Compound; Symmetry; experimental value; Functional; Result
cubic TlAsF6; Fm-3m; -; HSE06 hybrid DFT; calculated VBM–CBM gap 6.13 eV
rhombohedral Co19La5; R-3m; -; r2SCAN meta-GGA; "density 8.24 g/cm^3; decomposition energy ΔEd (compound minus competing phases) 88 meV per atom; cohesive energy Ec 4.50 eV per atom; density of states at the Fermi energy 1.00 per eV per atom"
monoclinic Pd3Cu3Tl2O8; C2/c; -; HSE06+D3; ΔEf -0.58 eV per atom
triclinic WFeSr2O6; P1; WFeSr2O6 (P21/c): volume = 12.57 Å³/atom (diffraction); r2SCAN+U; average volume per atom 12.7 Å3/atom
tetragonal BeIr2Si; P4/mmm; -; r2SCAN meta-GGA; "density 14.76 g/cm^3; cohesive energy Ec 6.30 eV per atom; density of states at the Fermi energy 0.303 per eV per atom"
orthorhombic SrSiF6; Cmc2_1; -; r2SCAN meta-GGA; net magnetization 0.00 Bohr magnetons per atom
orthorhombic Th3O4S2; Pnma; -; r2SCAN+rVV10; ΔEf -3.55 eV per atom
monoclinic VCoO4; C2; -; r2SCAN+U; "largest site-resolved magnetic moment 2.84 Bohr magnetons; magnetisation μ0M 0.00 T; magnetic energy difference ΔE = E_other − EFM (lowest-energy other order) -11 meV per magnetic atom"